Cd3Be2Se5 (Imm2); SevenNet-0+D3(BJ) (machine-learned potential) (remark: without LO-TO splitting); highest Γ-point phonon frequency: 509 cm^-1
bunsenite (nickel oxide), (001) biaxial strain, ε = -0.8%; r2SCAN meta-GGA (remark: not the ground state; without LO-TO splitting); highest Γ-point phonon frequency: 296 cm^-1; vs experiment: NiO (Fm-3m): highest zone-centre phonon = 399 cm⁻¹ (at room temperature, by infrared reflectivity, on a single crystal)